DFT results

ordered Ge0.2Si0.8C in I-4m2, (001) plane strained biaxially by +2.4% / GFN1-xTB (tight binding) / atomic volume: 11.8 Å³ per atom
ordered Sn0.1Ge0.7Si0.2 in R3m, (0001) plane strained biaxially by +2.25% / DFT-PBE / atomic volume: 25.1 Å³ per atom
orthorhombic zinc silicon nitride in Pna21, +1.5% uniaxial deformation along [100] / MACE-MPA-0+D3(BJ) (machine-learned potential) / atomic volume: 10.5 Å³ per atom
ZrSi3O8 in P3, -0.8% uniaxial strain along [0001] / DFT-PBE / atomic volume: 19.0 Å³ per atom
Se in P3121, +1.5% uniaxial strain along [0001] / PBEsol+D3(BJ) / atomic volume: 22.1 Å³ per atom; vs lab value: unstrained Se (P3121): volume 26.10 Å³/atom (diffraction)
Sn2SbNbO6 in Amm2 / DFT-PBEsol / atomic volume: 16.4 Å³ per atom
BiSbSe3 in Cc, -2% biaxial strain in the (100) plane / WC / atomic volume: 26.3 Å³ per atom
Al4MgZnO8 in F-43m, +1% biaxial strain in the (111) plane / SevenNet-l3i5 (machine-learned potential) / atomic volume: 9.9 Å³ per atom
Mn2NF in R-3m / MACE-MPA-0 (machine-learned potential) (remark: not the ground state) / atomic volume: 14.8 Å³ per atom
InGa3P4 in Cm, +2.4% biaxial strain in the (100) plane / PET-MAD-S 1.6 (machine-learned potential) / atomic volume: 22.3 Å³ per atom
WMoS4 in P-6m2, +1% biaxial strain in the (0001) plane / GFN1-xTB (tight binding) (remark: doubtful: it relaxed to a cell whose proportions differ from the given one's by over 8%) / atomic volume: 17.6 Å³ per atom
1T-RhTe2 in P-3m1, -1.2% biaxial strain in the (0001) plane / PET-MAD-S 1.6 (machine-learned potential) / atomic volume: 24.5 Å³ per atom; vs lab value: unstrained RhTe2 (Pa-3): volume 22.27 Å³/atom (diffraction)
NaBaCePO6 in F-43m / DFT-PBEsol / atomic volume: 12.5 Å³ per atom
LaInGa in P-6m2, (10-10) plane strained biaxially by +0.75% / DFT-PBEsol / atomic volume: 26.0 Å³ per atom
Fe (iron) in Fm-3m / DFT-PBEsol (remark: doubtful) / atomic volume: 10.0 Å³ per atom; vs lab value: volume 11.58 Å³/atom (diffraction)
CdZnO2 in P-4m2, +0.5% biaxial strain in the (100) plane / PBEsol+SOC / atomic volume: 13.8 Å³ per atom